DFT results

Q: What does DFT (LDA) give for Zr2N2O (I4/mmm)?
A: The calculated Eg (direct) is 1.870 eV.

Task: estimate the vdW-DF-cx result for K2HgSnSe4 (I-42m).
Answer: calculated Eg (direct) 1.556 eV

Task: estimate the DFT-HSE06 result for the (11-20) surface of MgPb2Sn2S5 (R3m) (6.0 Å film).
Answer: calculated Eg (direct) 1.101 eV

Q: What does DFT-HSE06 give for the Ca2Zn2SiGe(11-20) surface (P-6m2) (4.2-Å-thick slab)?
A: The calculated Eg (direct) is 0.407 eV.

Task: estimate the DFT (LDA) result for a two-dimensional structure of TaWReS6 (Cm) (3-layer).
Answer: calculated Eg (direct) 1.167 eV

Task: estimate the GAM result for the CdZn3S4(010) surface (Cm) (7.7-Å-thick slab).
Answer: calculated Eg (direct) 2.699 eV
Experimentally, Cd0.25Zn0.75S (alloy, P63mc) has a band gap of 3.2 eV (film, optical absorption).

Task: estimate the DFT-HSE06 result for the Ba2Y2Ge2O(100) surface (I4/mmm) (4.6-Å-thick slab).
Answer: calculated Eg (direct) 0.160 eV

Q: What does HSE12s give for the BaNCOI(001) surface (Pnma) (11.8-Å-thick slab)?
A: The calculated Eg (direct) is 5.003 eV.

Q: What does HSE12s give for YMoN3 (Pmc21)?
A: The calculated Eg (direct) is 2.741 eV.

Q: What does DFT-HSE06 give for the Na2PtS2(010) surface (Immm) (9.9-Å-thick slab)?
A: The calculated Eg (direct) is 1.450 eV.

Q: What does DFT-r2SCAN give for a (11-20)-oriented film of SrAlSiH (around 8 angstroms thick, outermost hydrogen swapped out for chlorine)?
A: The calculated Eg (direct) is 1.156 eV.

Task: estimate the vdW-DF-cx result for the (110) surface of Sr5N2Se2 (C2/m) (9.2 Å film).
Answer: calculated Eg (direct) 0.954 eV

Task: estimate the AM05 result for Sr4Sb2O (I4mm).
Answer: calculated Eg (direct) 1.230 eV

Q: What does HISS give for the SrBi2O6(10-11) surface (P63/mcm) (6.6-Å-thick slab)?
A: The calculated Eg (direct) is 3.319 eV.

Task: estimate the DFT-HSE06 result for MgCdZn3Te5 (R3m).
Answer: calculated Eg (direct) 1.896 eV

Task: estimate the rVV10 result for ZrS2 (R-3m).
Answer: calculated Eg (direct) 1.444 eV